DFT-r2SCAN gives orthorhombic AuSn3Y2 (Fmmm, orthorhombic) a volume of 26 Å³/atom. DFT-r2SCAN gives tetragonal Al3LaY2 (P4/mmm, tetragonal) a volume of 25 Å³/atom. DFT-r2SCAN predicts that orthorhombic IrRhSr2 (Amm2, orthorhombic) has a volume of 28 Å³/atom. r²SCAN+rVV10 predicts that monoclinic AcKS4Sn (P21/m, monoclinic) has a volume of 29 Å³/atom. r²SCAN+rVV10 predicts that orthorhombic CeCuSe3Tl (Cmcm, orthorhombic) has a volume of 26 Å³/atom. r²SCAN+rVV10 gives monoclinic EuH2IO2 (P21/m, monoclinic) a volume of 15 Å³/atom. DFT-r2SCAN gives monoclinic PSc3Se2 (C2/m, monoclinic) a volume of 20 Å³/atom. DFT-r2SCAN gives hexagonal Ga3IrLa3Pt2 (P-62m, hexagonal) a volume of 22 Å³/atom. Experimentally, V3Te4 (C2/m) has a volume of 22.29 Å³/atom (diffraction). r²SCAN+rVV10 predicts that V3Te4 (P63/m) has a volume of 26 Å³/atom. r²SCAN+rVV10 gives Tl2Mg2US6 (C2/m) a volume of 25 Å³/atom. DFT-r2SCAN gives orthorhombic BiGeO5Y (Pbca, orthorhombic) a volume of 14 Å³/atom. DFT-r2SCAN predicts that hexagonal NiS2Ti6 (P-62m, hexagonal) has a volume of 14 Å³/atom. r²SCAN+rVV10 gives triclinic Br2LuSe2 (P-1, triclinic) a volume of 31 Å³/atom. r²SCAN+rVV10 gives monoclinic BiRhSr (P21/c, monoclinic) a volume of 27 Å³/atom. r²SCAN+U gives NiFe(PO4)2 (R3) a volume of 12 Å³/atom. DFT-r2SCAN gives tetragonal Ca2PdPt3Zn4 (P-4m2, tetragonal) a volume of 18 Å³/atom. r²SCAN+U predicts that monoclinic MnO13Pb4Sb3 (Cm, monoclinic) has a volume of 14 Å³/atom. r²SCAN+U predicts that cubic CrO6SbSr2 (Fm-3m, cubic) has a volume of 12 Å³/atom. DFT-r2SCAN predicts that monoclinic Mo10Ta (C2/m, monoclinic) has a volume of 16 Å³/atom. DFT-r2SCAN predicts that Nb13Au3 (Amm2) has a volume of 18 Å³/atom. DFT-r2SCAN predicts that monoclinic AgNSr4 (P21/c, monoclinic) has a volume of 36 Å³/atom. r²SCAN+rVV10 gives NpOBr (P4/nmm) a volume of 20 Å³/atom. DFT-r2SCAN gives orthorhombic Pd3PtSb2 (Cmc21, orthorhombic) a volume of 18 Å³/atom. DFT-r2SCAN predicts that rhombohedral Al4GdGe2Ni (R-3m, rhombohedral) has a volume of 19 Å³/atom. DFT-r2SCAN gives hexagonal C2GaPV4 (P-6m2, hexagonal) a volume of 11 Å³/atom. DFT-r2SCAN predicts that orthorhombic IrNi3Sc4 (Pmmm, orthorhombic) has a volume of 16 Å³/atom. r²SCAN+rVV10 predicts that monoclinic HgSiTe3 (C2/m, monoclinic) has a volume of 33 Å³/atom. DFT-r2SCAN gives tetragonal AcPdSi3 (I4mm, tetragonal) a volume of 19 Å³/atom. DFT-r2SCAN gives rhombohedral GaNi3Zn3 (R-3m, rhombohedral) a volume of 13 Å³/atom. r²SCAN+rVV10 gives monoclinic MoNb2Se6 (C2/m, monoclinic) a volume of 22 Å³/atom. r²SCAN+U predicts that triclinic Cr3NiO24P6Te2 (P1, triclinic) has a volume of 12 Å³/atom. DFT-r2SCAN predicts that La3Mg2Sn (Cmmm) has a volume of 31 Å³/atom.